PBEsol predicts that the (100) surface of HfSnO4 (space group Cmmm) (6.7 Å film) has a calculated band-gap energy of 1.8 eV.

PBE gives Rb4Al3GaO8 (space group P-4m2) a calculated band-gap energy of 3.3 eV.

PBE gives the (10-10) surface plane of wurtzite aluminum arsenide (space group P63mc) (6.9 Å film) a calculated band-gap energy of 1.6 eV. In experiments on bulk AlAs (F-43m), the band gap is 2.16 eV.

PBEsol gives the (100) surface plane of MoRuGe2 (space group P21) (9.8 Å film) a calculated band-gap energy of 0.0 eV.

r2SCAN+D3(BJ) predicts that zincblende boron phosphide has a calculated band-gap energy of 1.4 eV. In experiments on it, the band gap is 2.0 eV (zinc blende).

HSEsol predicts that ordered CdS0.4Se0.4Te0.2 (space group I-4m2) has a calculated band-gap energy of 1.2 eV.

r2SCAN gives a (10-10) thin film of magnesium telluride (MgTe) (about 7 Å thick, with S for the outermost Te) a calculated band-gap energy of 2.0 eV.

HSE06@PBE gives ordered Lu3Al0.5Ga0.5O6 (space group R-3) a calculated band-gap energy of 6.1 eV.

HSE06@PBE predicts that an isolated sheet of epsilon-indium monoselenide (1 layer) has a calculated band-gap energy of 2.3 eV. Measurements on InSe (P-6m2) find an optical gap of 1.9 eV (film, 2 layers, 300 K, photoluminescence).

HSE06@PBE gives lanthanum iodide (LaI3) (space group R-3) a calculated band-gap energy of 4.6 eV. Experimentally, LaI3 (Cmcm) has a band gap of 3.3 eV.

PBE+D3(BJ) gives a sheet of AgP2BiSe6 (space group R-3) (3 layers) a calculated band-gap energy of 1.3 eV. In experiments on AgP2BiSe6 (R-3), the band gap is 1.6 eV (an indirect gap, at 20 K, by optical transmission, on a thin flake).

PBE gives InGaAlAs3 (space group P3m1) (remark: doubtful: the gap is so narrow that the bands may be crossed or inverted) a calculated band-gap energy of 0.1 eV.

PBE gives the (11-20) surface plane of ordered Ta0.5Nb0.5As0.5P0.5 (space group P3m1) (8.4 Å film) a calculated band-gap energy of 0.0 eV.

PBEsol predicts that Hf2WTiC4 (space group C2/m) has a calculated band-gap energy of 0.0 eV.

PBEsol predicts that the (010) surface plane of ordered Sn0.5Ge0.5Se0.5Te0.5 (space group Cm) (4.2 Å film) has a calculated band-gap energy of 0.6 eV.

PBE predicts that the (11-20) surface plane of ordered ZnS0.5Te0.5 (space group P3m1) (4.0 Å film) has a calculated band-gap energy of 3.2 eV. In the lab, bulk ZnS0.5Te0.5 (alloy) shows a band gap of 2.36 eV.

LDA (VWN) predicts that Cs3TeH (space group Pm-3m) has a calculated band-gap energy of 2.0 eV.

PBE gives YScAl4N6 (space group Cm) a calculated band-gap energy of 1.4 eV.

LDA gives the (100) surface of AlGaAs2 (space group P-4m2) (14.3 Å film) a calculated band-gap energy of 0.8 eV.

PW91 gives GaAl2BP4 (space group Pm) a calculated band-gap energy of 0.9 eV.

r2SCAN gives the (001) surface of Hf3C2N (space group I4/mmm) (13.7 Å film) a calculated band-gap energy of 0.0 eV.

HSE06 predicts that the (111) surface plane of ceria (CeO2) (6.2 Å film) has a calculated band-gap energy of 3.5 eV. In the lab, bulk CeO2 (cubic, Fm-3m) shows a band gap of 3.2 eV.

PBE0@PBE gives an isolated sheet of SnZnS2 (space group R3m) (2 layers) a calculated band-gap energy of 2.4 eV.

HSE06 gives the (11-20) surface plane of Be3ZnS2Te2 (space group R3m) (9.6 Å film) a calculated band-gap energy of 2.6 eV.

HSE06 gives the (11-20) surface of Al2NP (space group P3m1) (3.5 Å film) a calculated band-gap energy of 3.6 eV.

revPBE predicts that the (110) surface plane of CoCu2 (space group I4/mmm) (8.7 Å film) has a calculated band-gap energy of 0.0 eV.

LDA gives an isolated sheet of ordered W0.5Mo0.5SSe (space group Pm) (2 layers) a calculated band-gap energy of 0.8 eV. Experiment gives W0.5Mo0.5SSe (alloy, P63/mmc) an optical gap of 1.74 eV (nanostructure, UV-Vis absorbance).

PBE0@PBE predicts that the (110) surface of NaH (space group Fm-3m) (8.5 Å film) has a calculated band-gap energy of 4.3 eV.

r2SCAN+rVV10 predicts that a sheet of VSe2 (space group P-3m1) (1 layer) has a calculated band-gap energy of 0.0 eV.

PBEsol+D3(BJ) predicts that the (110) surface plane of Na4H3F (space group P4/mmm) (9.5 Å film) has a calculated band-gap energy of 3.4 eV.

PBEsol+D3 gives an isolated sheet of BiSb5Se3Te6 (space group Cm) (1 layer) a calculated band-gap energy of 0.7 eV.

HSE06@PBE gives ZrSnO4 (space group Cmmm) a calculated band-gap energy of 4.2 eV.